According to r²SCAN, cubic perovskite TcSrO3 has a compression modulus of 191 GPa.
At the r2SCAN+U level, WZn2O4 (space group No. 15) shows a shear modulus G of 45 GPa and a Young modulus of 117 GPa.
At the r2SCAN+rVV10 level, thallium(I) orthovanadate (Tl3VO4) (space group No. 173) shows a magnetic moment of 0.00 μB per atom.
At the r²SCAN level, CdInSbTe (space group R3m) (temperature: 300) shows a highest principal lattice thermal conductivity (LTC) at 300 K from an r2SCAN phonon BTE calculation of 6.07 W/(m·K), an isotropic average of the lattice thermal conductivity tensor at 300 K without isotopic disorder (phonon Boltzmann equation, r2SCAN meta-GGA) of 6.07 W/(m·K), a proportion of the scattering of heat-conducting phonons due to four-phonon processes at 300 K with the r²SCAN meta-GGA of 21 %, a Λ at κ_cum/κ_L = 0.5 (r2SCAN phonon BTE, 300 K) of 144.9 nm, an a-axis lattice thermal conductivity at 300 K (r2SCAN, phonon BTE) of 6.07 W/(m·K) and a κ_ph(300 K) parallel to b from the Peierls–Boltzmann equation at the r²SCAN level of 6.07 W/(m·K).
According to r²SCAN, Sc4Ca3O8 (space group No. 12) has a compression modulus of 152 GPa.
According to PBEsol, Lu4SiAsSe2 (space group No. 119) has an E_form of -1.46 eV/atom.
At the HSE06 level, Ca5VO6 (space group C2/m) shows a Λ at κ_cum/κ_L = 0.5 (HSE06 phonon BTE, 300 K) of 63.1 nm and a HSE06-BTE ratio of four-phonon to total scattering for heat-conducting modes at T = 300 K of 7.2 %.
According to r²SCAN, Zn4In3AlP4Te4 (space group R3m) has an average volume per atom of 26.3 A^3/atom.
According to r²SCAN, GaIrGe (space group No. 99) has a magnetic moment of 0.00 μB per atom.
At the r2SCAN, at 300 K with vibrations level, γ-YDS (space group No. 14) shows a mean atomic volume at T = 300 K (r²SCAN, lattice vibrations included) of 12.97 A^3/atom. When Y2Si2O7 (C2/m) is measured, the volume is 12.91 Å³/atom (100 K, diffraction).
At the DD-r2SCANH with spin-orbit coupling level, GaLa2N3 (space group No. 15) shows a DD-r2SCANH minimum direct gap minus fundamental gap of 0.13 eV.
According to phonons alone in r2SCAN, at 300 K, Ga2Y4N (space group No. 139) has an electron MFP at 300 K (r²SCAN, incl. SOC correction if any) of 4.8 nm and a phonon-limited electrical resistivity at 300 K (r2SCAN, including any spin-orbit correction) of 77.48 μΩ·cm.
At the r²SCAN level, a (104)-oriented Ir8V2Nb3Ta3Ge8 surface (space group No. 25) (remark: may be polar) shows a surface energy γ of 2.12 J m⁻².
At the r2SCANh level, Ti2BaO3F4 (space group No. 12) shows a static dielectric constant of 29.7.
According to r2SCAN+rVV10, ThB2C (space group Pmma) has an average volume per atom of 12.4 A^3/atom.
At the r²SCAN level, the (10-10) surface of TiMoN2 (space group P63/mmc) shows a surface energy γ of 1.28 J m⁻².
According to ensemble Monte Carlo (on r2SCAN's valleys corrected by HSE06), SnHgNa2S4 (space group No. 82) (bands: hse06, direction: fastest, kelvin: 300, field: 100, length: 50) has a maximum of the electron velocity–field curve of 1.25 10⁷ cm/s, an electric field to reach 90% of the maximum electron drift velocity of 120 kV/cm, a drift velocity of electrons in an electric field of 100 kV/cm of 1.01 10⁷ cm/s, a mean electron energy ⟨E⟩ (F = 100 kV/cm) of 0.103 eV, an electron ⟨v⟩ over the first 50 nm travelled at F = 100 kV/cm of 0.95 10⁷ cm/s and a Monte Carlo electron mobility along the field of 120 cm²/Vs.
At the optB86b-vdW level, diindium tritelluride (In2Te3) (space group No. 164) shows an average volume per atom of 34.4 A^3/atom. Experiment gives In2Te3 (F-43m) a volume of 35.18 Å³/atom (diffraction).
According to PBEsol, Ta7O19B (space group No. 6) (temperature: 300) has a largest principal value of the PBEsol BTE lattice thermal conductivity tensor at 300 K of 5.68 W/(m·K), an average lattice thermal conductivity of the isotopically pure crystal at 300 K (BTE, PBEsol) of 2.97 W/(m·K), a τ_4ph⁻¹/τ_tot⁻¹ of heat-carrying modes (300 K, BTE, PBEsol) of 17.4 %, a PBEsol BTE phonon MFP at 50% thermal conductivity accumulation at 300 K of 6.6 nm, a PBEsol lattice thermal conductivity κ_a at T = 300 K from the Peierls–Boltzmann equation of 1.85 W/(m·K) and a PBEsol phonon thermal conductivity in the b direction at 300 K from Boltzmann transport theory of 5.68 W/(m·K).
At the r²SCAN level, La3CuN3 (space group P4/mmm) shows a calculated band gap E_g of 0.00 eV.
At the r²SCAN level, BeNi7Ge4 (space group No. 6) shows an E_form of -0.21 eV/atom.
At the r2SCAN+rVV10 level, a (100)-oriented NbTaO2I4 surface (space group No. 1) shows a surface energy γ of 0.14 J m⁻².
At the r²SCAN level, Sc2YO4 (space group No. 63) shows an average volume per atom of 11.8 A^3/atom.
At the r²SCAN level, the (10-2) surface of Cs2Ag (space group P21/m) shows a work function of 1.90 eV.
At the r2SCANh level, cubic lead zirconium oxide (remark: without LO-TO splitting) shows a highest Γ-point phonon frequency of 554 cm⁻¹.
According to r2SCAN+rVV10, the (010) surface of TeSe5 (space group P1) has a surface energy γ of 0.19 J m⁻².
According to r²SCAN, HoCoSn (space group Pnma) has an average volume per atom of 20.6 A^3/atom.
According to HSE06, KHg2NbMo2Te2Se4 (space group Cmcm) has a calculated min. direct gap of 1.12 eV.
At the r2SCAN+rVV10 level, SnCsSb (space group No. 186) shows an average volume per atom of 40.7 A^3/atom.
At the r²SCAN level, In2La3Ca3 (space group No. 166) shows a shear modulus G of 23 GPa and a Young modulus of 57 GPa.
At the r²SCAN level, sulvanite-type copper vanadium telluride shows an average volume per atom of 25.7 A^3/atom.
According to HSE06, Ta3ScS6 (space group No. 155) has an E_form of -1.52 eV/atom.